{"compound": "cubic MgO", "space_group": "No. 225", "experiment": "band gap = 7.7 eV (rock salt)", "method": "HSE06", "computed smallest direct gap [eV]": 6.203}
{"compound": "wurtzite GaAs", "space_group": "No. 186", "system": "[11-20] axis strained uniaxially by -0.75%", "experiment": "unstrained GaAs (F-43m): band gap = 1.43 eV (bulk)", "method": "LDA", "computed smallest direct gap [eV]": 0.434}
{"compound": "orthorhombic Al2B2N3As", "space_group": "No. 25", "system": "P = 6 GPa", "method": "PBEsol", "computed smallest direct gap [eV]": 0.423}
{"compound": "orthorhombic GeSi7", "space_group": "No. 38", "method": "LDA", "computed smallest direct gap [eV]": 0.545}
{"compound": "Bi2Te2Se", "system": "two-dimensional crystal, isotropic in-plane strain of +1%", "method": "HSE06@PBE", "computed smallest direct gap [eV]": 1.640}
{"compound": "GaP", "space_group": "R-3m", "system": "+0.5% biaxial strain in the (11-20) plane", "experiment": "unstrained GaP (F-43m): smallest direct gap = 2.88 eV (0 K, optical absorption)", "method": "PBE+D4", "computed smallest direct gap [eV]": 1.171}
{"compound": "BaZrPb2Se7", "space_group": "Imma", "system": "at 1.5 GPa", "method": "LDA", "remark": "doubtful: the gap is so narrow that the bands may be crossed or inverted", "computed smallest direct gap [eV]": 0.033}
{"compound": "Pt3SSe5", "system": "two-dimensional crystal", "method": "GFN1-xTB (tight binding)", "computed smallest direct gap [eV]": 1.077}
{"compound": "cubic BaTiO3", "space_group": "No. 221", "system": "(001)-plane biaxial strain: -2%", "experiment": "unstrained BaTiO3 (Pm-3m): band gap = 3.41 eV (thermal gap from high-temperature equilibrium conductivity (above 600 C), conductivity minimum vs PO2)", "method": "MS2", "computed smallest direct gap [eV]": 2.222}
{"compound": "PbSrTi2O6", "space_group": "P4/mmm", "system": "on the lattice of BaSrTi2O6", "method": "LDA", "computed smallest direct gap [eV]": 1.893}
{"compound": "Sc3In2N5", "space_group": "I4/mmm", "method": "PBEsol0", "remark": "doubtful: the step to a band edge, which was taken from another method's bands, may not hold here", "computed smallest direct gap [eV]": 2.007}
{"compound": "orthorhombic ZnTiO3", "space_group": "No. 33", "system": "+3% biaxial strain in (001), no Poisson relaxation", "experiment": "unstrained ZnTiO3 (R-3): band gap = 3.1 eV", "method": "HSEsol", "computed smallest direct gap [eV]": 4.414}
{"compound": "rhombohedral Ga7P4As3", "space_group": "No. 146", "method": "r²SCAN", "computed smallest direct gap [eV]": 1.856}
{"compound": "CdMg2N2", "space_group": "P-3m1", "method": "GW (G₀W₀@PBE)", "computed smallest direct gap [eV]": 1.143}
{"compound": "Mg2Zn3O5", "space_group": "Cm", "system": "+1% uniaxial strain along [100]", "experiment": "Zn0.6Mg0.4O (alloy, wurtzite, P63mc): optical gap = 4.35 eV (film, 298 K, direct-gap plot, excitonic edge, barrier layer, optical transmittance)", "method": "HSE06@PBE", "computed smallest direct gap [eV]": 3.460}
{"compound": "monoclinic InAlGa2S6", "space_group": "No. 8", "system": "[010] axis strained uniaxially by +1.5%", "method": "PBEsol+D3(BJ)", "computed smallest direct gap [eV]": 1.406}
{"compound": "In3Ga2Al3N8", "space_group": "P3m1", "system": "+2.4% uniaxial strain along [11-20], other dimensions held", "method": "PBEsol", "computed smallest direct gap [eV]": 0.526}
{"compound": "monoclinic Ga5AlP6", "space_group": "No. 8", "system": "[010] axis strained uniaxially by -3%", "method": "PBE+D3", "computed smallest direct gap [eV]": 1.647}
{"compound": "tetragonal Ba3O2Se", "space_group": "No. 139", "method": "vdW-DF-cx", "computed smallest direct gap [eV]": 1.966}
{"compound": "orthorhombic HfSi2O6", "space_group": "No. 21", "method": "HSE06", "computed smallest direct gap [eV]": 6.902}
{"compound": "Lu2ZnS4", "space_group": "Fd-3m", "system": "on the lattice of Lu2CdS4", "experiment": "unstrained Lu2ZnS4 (olivine type, Pnma): band gap = 3.7 eV", "method": "HSE06@PBE", "computed smallest direct gap [eV]": 1.820}
{"compound": "rhombohedral CdHgTe2", "space_group": "No. 160", "system": "[0001] axis strained uniaxially by +4.5%", "method": "LAK", "computed smallest direct gap [eV]": 0.189}
{"compound": "InGaN2", "space_group": "Cm", "experiment": "In0.5Ga0.5N (alloy, wurtzite, P63mc): band gap = 1.75 eV (film, 295 K, optical absorption)", "method": "PBE", "computed smallest direct gap [eV]": 0.346}
{"compound": "VReS4", "system": "two-dimensional crystal", "method": "PBEsol", "computed smallest direct gap [eV]": 1.318}